First-principles data

crystal & space group & functional & calculated bandgap energy [eV] & expt. \\
\hline
monoclinic vanadia & C2/m, #12 & GW (G0W0@r²SCAN) & 3.1 & V2O5 (orthorhombic alpha-V2O5, Pmmn): optical gap = 2.47 eV (powder, UV-Vis absorption) \\